First-principles data

Ti2InB6 [R-3m]; SCAN; computed band gap: 0.0 eV
OsRh2Ta [P4/mmm]; DFT (PBEsol) (remark: doubtful: differences from other cells or methods may come from unequal k-meshes, smearings or other settings; without LO-TO splitting); maximum zone-center phonon frequency (no LO-TO splitting): 226 cm-1
N2OScTa [Ima2]; SevenNet-0 (machine-learned potential) (remark: doubtful); bulk modulus: 221 GPa
ordered Mg0.75Zn0.25O [Pmmm], +2.4% biaxial strain in the (001) plane; TASK; computed smallest valence-to-conduction band gap at the same k-point: 5.301 eV
Mn7S3Te4 [Imm2]; HISS (remark: not the ground state); magnetic moment: 2.5 μB per atom
γ-germanium nitride [Fd-3m]; r2SCAN+D3(BJ); ε(0): 15; vs measured: Ge3N4 (phase not stated): static permittivity 6.5 (film)
Ba2BiO6Sb [R-3]; PBEsol+U+D3(BJ); lowest zone-centre optic mode frequency (negative when imaginary): 23.07 cm-1
BiCdGaSe2Te2 [C2]; DFT-LDA; density of states within about 0.4 eV of the Fermi energy: 0.293 states/eV per atom
InS6Sb2Sc [R3m]; r2SCAN+rVV10; mean atomic volume: 23 Å³ per atom
rutile magnesium fluoride; optB88-vdW; mean atomic volume: 11 Å³ per atom; vs measured: volume 10.88 Å³/atom (diffraction)
AuC4K3N4 [R3c]; DFT (r2SCAN); density ρ: 2.882 g/cm3; average nearest-neighbor distance: 1.650 Å; a-axis lattice constant: 9.893 Å; Au-site bond length averaged over the 4 nearest neighbours: 2.106 Å
BiO6PbPt [P312], +2.4% biaxial strain in the (0001) plane; DFT (PBEsol); density of states within about 0.2 eV of the Fermi energy: 0.395 states/eV per atom; energy difference ΔE with respect to the unstrained lattice: 10.21 meV atom⁻¹; average in-plane normal stress (+ tensile, − compressive): 4.832 GPa